DFT results

Compound; Symmetry; System; Functional; Remark; Result; measured
ordered Cd0.2Zn0.8O; R3m; -; BLYP; -; average electron effective mass 0.10 m_0; -
Pb2HfZrO6; P4mm; -; DFT (PBEsol); without LO-TO splitting; highest-frequency Γ mode without LO–TO splitting 786 1/cm; -
Ga3SbAs2; I-4m2; -; r2SCAN+D3(BJ); -; calculated direct band gap 0.594 eV; -
LaAlO3; I4/mcm; -; PET-OMat-S (machine-learned potential); -; average volume per atom 11.1 A^3/atom; LaAlO3 (Pm-3m): volume = 11.11 Å³/atom (diffraction)
InGa2P3; P3m1; uniaxially strained by -3% along [0001]; DFT (PBEsol); -; mean lateral strain ε_lat 0.695 %; -
MgI2; R-3m; -; PBE+D3(BJ); -; lowest zone-center optical phonon frequency (negative if imaginary) 64.89 1/cm; -
InGaZnO4; R3m; biaxially strained by -0.75% in the (0001) plane; DFT (PBE); -; "E_strain 1.100 meV/atom; mean in-plane normal stress in the tension-positive convention -1.957 GPa"; -
KLaTi2O6; I-42m; -; DFT (PBEsol); -; average volume per atom 11.7 A^3/atom; -
LiNO3; R-3c; -; DFT (PBEsol); -; "Hill-averaged shear modulus GH 28.68 GPa; VRH-averaged elastic modulus E 70.63 GPa; Poisson's ratio (Hill) 0.231; speed of sound (longitudinal, polycrystalline) 5.819 km s⁻¹; isotropic aggregate VS 3.440 km s⁻¹; θD from the mean sound velocity 536.7 K"; -
SnO; Pmn21; -1% uniaxial strain along [001]; PET-OMAD-S+D3(BJ) (machine-learned potential); doubtful: it relaxed to a cell whose proportions differ from the given one's by over 8%; average volume per atom 16.4 A^3/atom; unstrained SnO (P4/nmm): volume = 17.48 Å³/atom (diffraction)
In3GaTe2S2; P3m1; biaxially strained by +1.5% in the (0001) plane; PBE+D3(BJ); -; calculated direct band gap 0.307 eV; -
KLiTa2O6; R3; -; DFT (PBEsol); -; average volume per atom 12.3 A^3/atom; -
LaMn4Zn8; I4/mmm; -; PET-OMat-S (machine-learned potential); -; enthalpy of formation -0.05 eV atom⁻¹; -
InGaAl3As5; Imm2; -; revPBE+D3(BJ); doubtful: it includes the strain energy of another functional's geometry; enthalpy of formation -0.30 eV atom⁻¹; -
ordered GaP0.75As0.25; Amm2; +2.25% axial strain along [100] at fixed cross-section; DFT (PBEsol); -; lowest zone-center optical phonon frequency (negative if imaginary) 67.64 1/cm; -
Co3Pt2Ni3; Pm; -; EAM (force field); -; lowest zone-center optical phonon frequency (negative if imaginary) 66.60 1/cm; -
PtAl4; Ccce; -; DFT (PBE); -; average volume per atom 17.9 A^3/atom; -
ordered Si0.5Ge0.5; I-4m2; -; DFT (r2SCAN); -; enthalpy of formation 0.02 eV atom⁻¹; -
NbMoN2; P3m1; under 12 GPa; DFT (PBEsol); -; average volume per atom 11.7 A^3/atom; -
WMoGeSi3; Amm2; -; MACE-MPA-0 (machine-learned potential); -; enthalpy of formation -0.32 eV atom⁻¹; -
TiW3; C2/m; -; DFT (r2SCAN); -; "shortest W–neighbor distance in the first coordination shell 2.696 Å; longest W–neighbour distance in the first coordination sphere 3.192 Å"; -
MgZnSn4O10; Amm2; biaxially strained by -2% in the (001) plane; rigid-ion Morse (force field); -; "E_strain 10.53 meV/atom; mean in-plane normal stress in the tension-positive convention -6.703 GPa"; -
ordered Ga0.75Al0.25N; Cm; uniaxially strained by -3% along [001]; DFT (PBEsol); -; "longest Ga–neighbour distance in the first coordination sphere 1.956 Å; mean lateral strain ε_lat 0.764 %"; -
ZnHgSeTe; R3m; -; DFT (LDA); -; average volume per atom 27.9 A^3/atom; -
In2O3; R3m; -; PET-OMat-S+D3(BJ) (machine-learned potential); -; average volume per atom 13.7 A^3/atom; In2O3 (R-3c): volume = 12.61 Å³/atom (diffraction)
AgCuNiSn; Pmm2; -; DFT (PBE); -; "a 4.470 Å; cell length b 5.465 Å; lattice parameter c 5.113 Å; crystallographic density Dx 9.275 g/cm³; avg. NN distance rNN 2.686 Å; shortest Cu–neighbor distance in the first coordination shell 2.705 Å"; -
Sr2HfZrO6; P4/mmm; -; PBE0@PBE; -; calculated direct band gap 6.393 eV; -
Li4TaCo3O8; R-3m; -; DFT (PBEsol); -; net magnetization 0.62 Bohr magnetons per atom; -
8H-SiC; P63mc; -0.5% uniaxial strain along [1-100]; PET-OMAD-S (machine-learned potential); -; average volume per atom 10.3 A^3/atom; unstrained SiC (8-layer polytype, P63mc): volume = 10.34 Å³/atom (diffraction)
GeZrO3; Amm2; -; DFT (r2SCAN); -; enthalpy of formation -2.53 eV atom⁻¹; -
W3S5Se; Cm; biaxially strained by +3% in the (001) plane; HSE06@PBE; -; calculated direct band gap 1.035 eV; -
Mg2Zr3O8; P6_3mc; -; rigid-ion Morse (force field); -; average volume per atom 12.8 A^3/atom; -